Computed values

- A15 iron(001) surface, d<sub>slab</sub> = 9.4 Å: r2SCAN+rVV10 density of states within about 0.2 eV of the Fermi level 0.753 states/eV per atom, spin polarisation near the Fermi level -59.93 %, largest spin moment on one atom 3.099 μB
- strontium zinc oxide(010) surface [No. 62], d<sub>slab</sub> = 8.3 Å: HSE12 electron affinity 1.9 eV
- NiSi<sub>2</sub>Zr(100) surface [No. 63], d<sub>slab</sub> = 9.2 Å: HISS work function 4.4 eV
- Ba<sub>2</sub>InTe<sub>4</sub> [No. 11]: HSE06 hybrid DFT density of states within about 0.4 eV of the Fermi level 0.052 states/eV per atom
- FeMnNi<sub>3</sub>Pd<sub>3</sub> [No. 99], Ag atom occupying a Mn lattice site, site fraction 1/4: DFT (PBEsol) substitution energy 0.8 eV
- MgRhZnZr(110) surface [No. 216], d<sub>slab</sub> = 9.1 Å: HSE06 hybrid DFT density of states within about 0.2 eV of the Fermi level 0.536 states/eV per atom
- Ag<sub>2</sub>Cl<sub>4</sub>Zn [No. 82]: RS-DDH calculated widest gap near the Fermi level 4.919 eV, calculated gap between filled and empty levels 4.919 eV
- InGaSTe [Pm], neutral S vacancy (next to 1 Ga and 2 In), 32-atom cell: HSE06 hybrid DFT calculated widest gap near the Fermi level 0.853 eV, calculated gap between filled and empty levels 0.853 eV
- Al<sub>2</sub>In<sub>3</sub>Sb<sub>5</sub> [No. 119]: DFT (PBEsol) volume 32 Å³ per atom
- Cd<sub>2</sub>HgS<sub>4</sub>Zn [No. 1], neutral S vacancy (next to 3 Cd and 1 Zn), 32-atom supercell, referenced to the pure elements: SevenNet-l3i5 (machine-learned potential) defect formation energy 2.4 eV
- C<sub>3</sub>NP<sub>2</sub>RhSr<sub>3</sub> [No. 6]: PET-OMat-S (machine-learned potential) shear modulus (Hill average) 14.87 GPa, Young's modulus (Hill average) 38.45 GPa, Poisson's ratio (Hill average) 0.293, longitudinal speed of sound in a polycrystal 3.744 km/s, transverse speed of sound in a polycrystal 2.026 km/s, elastic Debye temperature 240.6 K
- Sc3PtZn3Si2 [P-62m], (10-10) surface, 16.9 Å film: r2SCAN+SOC calculated band gap 0.0 eV
- Ag2SiSe3 [P21/c], (010) surface, 10.3 Å film: HISS+SOC calculated smallest direct gap 2.929 eV
- LiNbRhIn [F-43m]: r2SCAN meta-GGA (remark: doubtful) hole mass (harmonic mean over directions) 0.309 m_e
- C<sub>2</sub>NbTa [No. 157], neutral Nb vacancy (3-fold site), supercell of 36 atoms: r2SCAN meta-GGA mean outward shift of the defect site's first shell of neighbours 0.440 Å, largest shift of a host atom 0.443 Å
- Ca5Ir3S9O3 [P-62m]: HSE06 hybrid DFT net moment 0.1 μB per atom
- AsAuHLa(11-20) surface [No. 156], d<sub>slab</sub> = 13.0 Å: sX-LDA ionization potential 4.4 eV
- L12 InPt<sub>3</sub>, Nb atom occupying an In lattice site, site fraction 1/8: r2SCAN+SOC (remark: doubtful) substitution energy -1.9 eV
- Ti5Se4 [I4/m]: DFT (PBEsol) density of states within about 0.2 eV of the Fermi level 0.721 states/eV per atom
- indium bismuthide [No. 129], Se atom occupying an In lattice site, site fraction 1/16: DFT (PBEsol) density of states within about 0.4 eV of the Fermi level 0.411 states/eV per atom
- AsBa<sub>2</sub>BiCd(100) surface [No. 36], d<sub>slab</sub> = 7.1 Å: r2SCAN meta-GGA surface energy 0.7 J/m²
- Sb4O5Cl2 [P21/c], Br substituting for Cl, 1 in 8: r2SCAN-L (remark: doubtful: it includes the strain energy of another functional's geometry) substitution energy 0.3 eV
- Mo<sub>2</sub>Se<sub>8</sub>TiW [No. 44], neutral Mo antisite on the Se site (site 1 of 4), supercell of 24 atoms: rVV10 (remark: doubtful: the cells may differ in a second way, such as a distortion that only some of them made, so their differences needn't come from the stated change) density of states within about 0.4 eV of the Fermi level 0.303 states/eV per atom
- scandium(III) oxide [No. 167]: PET-OMat-S (machine-learned potential) volume 12 Å³ per atom [observed: Sc2O3 (Ia-3): volume 11.92 Å³/atom (diffraction)]